According to DFT (PBEsol), Al₈Ru₂Ni₃Rh₃ [P4/mmm] (P4/mmm ordered phase, 50% dissimilar pairs) has a calculated band gap of 0.00 eV.

At the hybrid DFT (HSE06) level, rock-salt YP shows a volume of 22.7 Å³/atom. When it is measured, the volume is 22.69 Å³/atom (diffraction).